Calculated properties

| crystal | symmetry | case | expt. | method | remark | result |
|---|---|---|---|---|---|---|
| Hf2ZrS3Se3 | - | isolated sheet, +1% uniaxial strain along a shortest lattice vector | - | PBEsol | - | calculated band gap 0.68 eV |
| MnFe2Pt3 | P2/m | - | - | PBEsol | - | net moment 1.77 μB per atom |
| high-temperature hexagonal caesium copper trichloride | P6_3/mmc | at 0.5 GPa | - | PBE | - | net moment 0.20 μB per atom |
| BiSbI6 | - | isolated sheet | - | LAK | - | electron affinity 3.61 eV |
| t-tellurium | - | +0.5% biaxial strain in the (10-10) plane | unstrained Te (P3121): highest zone-centre phonon = 141.2 cm⁻¹ (powder, Raman) | PBE+D3(BJ) | without LO-TO splitting | top optical phonon 126 cm⁻¹ |
| orthorhombic LiAgGeO3 | Pmm2 | +1% uniaxial strain along [001] | - | PBE | - | lattice constant a 3.080 Å; lattice constant b 10.65 Å; lattice constant c 5.161 Å; density 4.618 g/cm³; mean distance to the nearest neighbour 1.870 Å; shortest distance from Ag to its first shell of neighbours 2.241 Å |
| M'-YTaO4 | P2/c | +1% biaxial strain in the (100) plane | YTaO4 (M' monoclinic, P2/c): density = 7.55 g/cm³ (lightly doped phosphor); YTaO4 (P2/c): a = 5.109, c = 5.296 Å (powder, synchrotron X-ray diffraction, on the paper's own axes) | PBEsol | - | lattice constant a 5.072 Å; lattice constant b 5.476 Å; lattice constant c 5.339 Å; density 7.531 g/cm³; mean distance to the nearest neighbour 1.981 Å; shortest distance from O to its first shell of neighbours 1.877 Å |
| monoclinic ZrSiN2O | Cc | - | - | PBE | - | density 3.465 g/cm³; mean distance to the nearest neighbour 1.740 Å; lattice constant a 10.17 Å; lattice constant b 5.727 Å; lattice constant c 5.380 Å; β of the conventional cell 91.36 ° |